{"compound": "BiSb3STe3Se2", "space_group": "Cm", "method": "r2SCAN+D3(BJ)", "remark": "doubtful: it includes the strain energy of another functional's geometry", "formation energy per atom [eV per atom]": -0.16}
{"compound": "beta-germanium nitride", "space_group": "P63/m", "system": "neutral N vacancy defect (site 2 of 2), N-rich environment, 28 atoms per supercell", "method": "PBEsol+D3(BJ)", "remark": "doubtful: it includes the strain energy of another functional's geometry", "formation energy [eV]": 3.10}
{"compound": "InZnScO4", "space_group": "R3m", "method": "GGA-PBE", "wavenumber of the lowest-lying optical phonon at the Brillouin zone centre (negative if imaginary) [cm⁻¹]": 78.89}
{"compound": "ordered Sc0.75In0.25N", "space_group": "Pm-3m", "system": "neutral In vacancy defect, vs. pure elements, 32 atoms/cell", "method": "LDA", "formation energy [eV]": 4.63}
{"compound": "PdTiSi2", "space_group": "P21/m", "method": "rev-vdW-DF2", "near-Fermi-level density of states (DOS, window half-width ≈ 0.2 eV) [states/eV per atom]": 0.334}
{"compound": "VTaC2", "space_group": "R-3m", "system": "neutral V vacancy, 28-atom cell", "method": "r²SCAN", "near-Fermi-level density of states (DOS, window half-width ≈ 0.4 eV) [states/eV per atom]": 0.357}
{"compound": "Ta2NbCN2", "space_group": "Amm2", "system": "(010) surface, 9.2 Å film", "method": "GGA-PBE", "γ_surf [J m⁻²]": 3.14}
{"compound": "hcp Al", "space_group": "P63/mmc", "system": "(10-10) surface, 9.8 Å film", "expt.": "Al (phase not stated): mean surface energy 1.08 J/m² (at melting point)", "method": "GGA-PBEsol", "γ_surf [J m⁻²]": 0.97}
{"compound": "TiW2", "space_group": "C2/m", "method": "GGA-PBE", "cell parameter a [Å]": 9.571, "b [Å]": 4.485, "c-axis length [Å]": 5.499, "ρ [g/cm3]": 14.28, "average nearest-neighbour interatomic distance [Å]": 2.714, "angle between the a and c axes of the conventional cell [°]": 125.0}
{"compound": "L12 PtFe3", "expt.": "a = 3.727 Å", "method": "GGA-PBE", "cell parameter a [Å]": 3.735, "ρ [g/cm3]": 11.55, "average nearest-neighbour interatomic distance [Å]": 2.641, "smallest interatomic separation [Å]": 2.641}
{"compound": "ordered Hf0.25Zr0.25Ti0.5O2", "space_group": "Pmmm", "method": "LDA", "remark": "doubtful: it includes the strain energy of another functional's geometry", "formation energy per atom [eV per atom]": -3.52}
{"compound": "ordered Hf0.5Ti0.5N (11-20) surface", "space_group": "P-6m2", "system": "6.1 Å thick film", "method": "GGA-PBEsol", "average nearest-neighbour interatomic distance [Å]": 2.031, "height difference between the highest and lowest nuclei in the film [Å]": 4.586, "smallest interatomic separation [Å]": 1.950}